AgPbAsS3 (space group P21/c) by r²SCAN => formation energy from the elements -0.3 eV atom⁻¹
NpCl$_{2}$F (space group #8) by r2SCAN+rVV10 => formation energy from the elements -3.1 eV atom⁻¹
UPaRb$_{2}$O$_{6}$ (space group #123) by r²SCAN => formation energy from the elements -3.3 eV atom⁻¹
LaAc4N5 (space group I4) by r²SCAN => formation energy from the elements -1.3 eV atom⁻¹
Pu$_{3}$CeBr$_{8}$ (space group #12) by r2SCAN+rVV10 => formation energy from the elements -1.8 eV atom⁻¹
Nb$_{2}$Ga$_{10}$Ca$_{9}$Si$_{6}$O$_{42}$ (space group #1) by r²SCAN => formation energy from the elements -2.8 eV atom⁻¹
Ga$_{2}$Zn$_{2}$YLa (space group #164) by r²SCAN => formation energy from the elements -0.6 eV atom⁻¹
C20H20N2O8 (space group P-1) by r2SCAN+rVV10 => formation energy from the elements -0.4 eV atom⁻¹
MoTl$_{2}$CsCl$_{6}$ (space group #14) by r2SCAN+U+rVV10 => formation energy from the elements -1.5 eV atom⁻¹
Zn$_{13}$K (space group #226) by r²SCAN => formation energy from the elements -0.1 eV atom⁻¹
PtLa$_{6}$Br$_{10}$ (space group #2) by r2SCAN+rVV10 => formation energy from the elements -2.0 eV atom⁻¹
CrF5 (space group Pnma) by r2SCAN+U+rVV10 => formation energy from the elements -2.3 eV atom⁻¹ [experiment: CrF5 (Pbcm): formation enthalpy = -1244 kJ/mol (give or take 0.021, at 298 K, from gas-phase and heterogeneous equilibria)]
BiInRb$_{2}$H (space group #11) by r2SCAN+rVV10 => formation energy from the elements -0.3 eV atom⁻¹
AlCo$_{2}$ZrY (space group #44) by r²SCAN => formation energy from the elements -0.3 eV atom⁻¹
U$_{2}$AgNa$_{3}$S$_{6}$ (space group #12) by r²SCAN => formation energy from the elements -1.5 eV atom⁻¹
FeHfAs (space group #62) by r²SCAN => formation energy from the elements -0.7 eV atom⁻¹